Q: What does r²SCAN give for trigonal BaSi2 (space group P-3m1) (-4.5% biaxial strain in the (0001) plane)?
A: The volume is 24.1 Å³ per atom.
As measured, unstrained BaSi2 (P-3m1) has a volume of 25.20 Å³/atom (diffraction).

Q: What does LDA give for InAlGa2N3P (space group Pm) (-2% biaxial strain in the (001) plane) (remark: doubtful: the gap is so narrow that the bands may be crossed or inverted)?
A: The computed band gap is 0.08 eV.

Q: What does GGA-PBEsol give for half-Heusler LuPtBi?
A: The density of states within about 0.2 eV of the Fermi level is 0.071 states/eV per atom, the shear modulus (Hill average) is 44.43 GPa, the Young's modulus (Hill average) is 116.6 GPa, the elastic constant C11 is 161.2 GPa, the elastic constant C12 is 74.81 GPa and the elastic constant C44 is 45.28 GPa.

Q: What does rev-vdW-DF2 give for MnCl<sub>2</sub> (space group C2/m) (remark: doubtful)?
A: The hole mass (harmonic mean over directions) is 2.036 m_e.

Task: estimate the GGA-PBEsol result for ScGaN<sub>2</sub> (space group R-3m).
Answer: lattice constant a 3.105 Å, lattice constant c 14.75 Å, density 5.771 g/cm³, mean distance to the nearest neighbour 2.161 Å, shortest distance from Sc to its first shell of neighbours 2.200 Å and longest distance from Sc to its first shell of neighbours 2.200 Å

Q: What does LDA give for MnZnO3 (space group R32) (+1.5% biaxial strain in the (0001) plane) (remark: doubtful)?
A: The mean electron mass is 3.08 electron masses.

Task: estimate the MACE-MPA-0 (machine-learned potential) result for Pt<sub>3</sub>PdSi<sub>2</sub> (space group Amm2).
Answer: energy of formation -0.67 eV per atom

Q: What does GGA-PBE give for L10 PdZn (space group P4/mmm) (-1% axial strain in the [100] direction)?
A: The computed band gap is 0.00 eV.

Q: What does PW91 give for orthorhombic Ca<sub>2</sub>Si (-3% axial strain in the [010] direction)?
A: The computed band gap is 0.40 eV.
In experiments on unstrained Ca2Si (Pnma), the band gap is 0.9 eV (298 K).

Task: estimate the GW (G0W0@PBE) result for 1T-SnSe2 (space group P-3m1) (+2% biaxial strain in the (0001) plane, other dimensions held).
Answer: computed smallest direct gap 0.928 eV
When unstrained SnSe2 (CdI2 type, P-3m1) is measured, the smallest direct gap is 1.62 eV (single crystal, 300 K, forbidden direct transitions, optical absorption edge).

Q: What does GGA-PBE give for LiNiVO<sub>4</sub> (space group Cmcm)?
A: The lattice constant a is 5.628 Å, the lattice constant b is 8.555 Å, the lattice constant c is 6.205 Å, the density is 4.014 g/cm³, the mean distance to the nearest neighbour is 1.799 Å and the shortest distance from V to its first shell of neighbours is 1.698 Å.
Experimentally, LiNiVO4 (spinel, Fd-3m) has a density of 4.328 g/cm³ (X-ray density).

Task: estimate the GGA-PBEsol result for MoSiC<sub>2</sub> (space group P3m1) (-1.5% axial strain in the [0001] direction).
Answer: volume 11.4 Å³ per atom

Task: estimate the GGA-PBE result for S (space group P3<sub>1</sub>21).
Answer: density 1.565 g/cm³, mean distance to the nearest neighbour 2.071 Å, lattice constant c 4.407 Å and mean distance from the S site to its 2 nearest neighbours 2.071 Å
Experimentally, S (cycloheptasulfur (S7)) has a density of 2.09 g/cm³ (single crystal, 193 K).

Task: estimate the GGA-PBEsol result for ZrNbSi2 (space group Pmmm) (at 7.5 GPa).
Answer: longest distance from Zr to its first shell of neighbours 2.952 Å and change in volume -4.727 %

Q: What does PW91 give for SnGe<sub>2</sub> (space group P3m1) (remark: doubtful: it includes the strain energy of another functional's geometry)?
A: The energy of formation is 0.08 eV per atom.

Q: What does GGA-PBEsol give for TiAu<sub>2</sub> (space group I4/mmm)?
A: The volume is 16.4 Å³ per atom.
In the lab, it shows a volume of 16.74 Å³/atom (diffraction).

Q: What does LAK give for full-Heusler NbFe<sub>2</sub>Al?
A: The energy of formation is -0.04 eV per atom.

Q: What does r²SCAN give for InAlSb<sub>2</sub> (space group P3m1) (-0.75% axial strain in the [11-20] direction)?
A: The mean transverse strain is 0.183 %.

Task: estimate the r²SCAN result for AlPO<sub>4</sub> (space group I-4) ((001) in-plane biaxial strain of -1.5%).
Answer: volume 15.0 Å³ per atom
Experiment gives unstrained AlPO4 (I-4) a volume of 12.94 Å³/atom (diffraction).

Q: What does GGA-PBE give for cubic SrSnO<sub>3</sub> (space group Pm-3m)?
A: The density is 6.092 g/cm³, the mean distance to the nearest neighbour is 2.224 Å, the lattice constant a is 4.108 Å and the mean distance from the Sn site to its 6 nearest neighbours is 2.054 Å.
Experimentally, SrSnO3 (orthorhombic, Pnma) has a density of 6.56 g/cm³ (powder, X-ray density).

Q: What does GGA-PBE give for VCoSi (space group F-43m)?
A: The energy of formation is -0.56 eV per atom.

Q: What does GGA-PBEsol give for YScAl<sub>2</sub>O<sub>6</sub> (space group P-3m1) ((10-10)-plane biaxial strain: +2.4%, cell clamped out of plane)?
A: The energy relative to the unstrained cell is 16.15 meV/atom and the mean in-plane stress, positive in tension is 9.609 GPa.

Q: What does r²SCAN give for Al<sub>6</sub>As<sub>2</sub>PSb<sub>3</sub> (space group P31m)?
A: The energy of formation is -0.41 eV per atom.

Task: estimate the HSE06@PBE result for Mg<sub>4</sub>SeTe<sub>3</sub> (space group P3m1) ((0001) in-plane biaxial strain of -1%).
Answer: computed band gap 2.85 eV

Task: estimate the GFN1-xTB (tight binding) result for Ga<sub>5</sub>PAs<sub>3</sub>Sb (space group R3m).
Answer: elastic constant C44 24.73 GPa, Poisson's ratio (Hill average) 0.307, Vickers hardness (empirical estimate) 3.924 GPa, longitudinal speed of sound in a polycrystal 4.365 km/s, transverse speed of sound in a polycrystal 2.305 km/s and elastic Debye temperature 263.6 K

Q: What does GGA-PBEsol give for Fe<sub>4</sub>Co<sub>5</sub>Ni (space group P4/mmm) (+1.5% axial strain in the [100] direction)?
A: The density of states within about 0.2 eV of the Fermi level is 0.895 states/eV per atom, the spin polarisation near the Fermi level is -64.85 %, the largest spin moment on one atom is 2.679 μB, the energy relative to the unstrained cell is 0.818 meV/atom and the uniaxial stress, positive in tension is 1.356 GPa.

Task: estimate the GGA-PBEsol result for BaSrCd<sub>4</sub>Sb<sub>4</sub> (space group P2/m) (using the BaCaCd<sub>4</sub>Sb<sub>4</sub> cell parameters).
Answer: density of states within about 0.2 eV of the Fermi level 0.033 states/eV per atom

Q: What does rev-vdW-DF2 give for ReMo2NbS8 (space group P3m1) (biaxially strained by -1.5% in the (0001) plane)?
A: The lattice constant a is 3.172 Å, the lattice constant c is 24.25 Å, the density is 5.714 g/cm³, the mean distance to the nearest neighbour is 2.415 Å, the shortest distance from Re to its first shell of neighbours is 2.392 Å and the longest distance from Re to its first shell of neighbours is 2.404 Å.

Task: estimate the vdW-DF result for an isolated sheet of SnSb<sub>2</sub>Te<sub>4</sub>.
Answer: ionization potential 5.16 eV

Task: estimate the GGA-PBEsol result for SnSiO4 (space group Cmmm) (on the lattice of TiSiO4).
Answer: lowest optical phonon at the zone centre (negative if imaginary) -37.90 cm⁻¹, mean electronic relative permittivity 3.779 and long-wavelength refractive index (mean over directions) 1.944

Q: What does PET-OMat-S (machine-learned potential) give for β-PtAl?
A: The volume is 14.8 Å³ per atom.

Q: What does GGA-PBE give for Sc<sub>3</sub>InN<sub>4</sub> (space group Pm-3m) ((001) in-plane biaxial strain of -0.8%)?
A: The mean electron mass is 0.31 electron masses.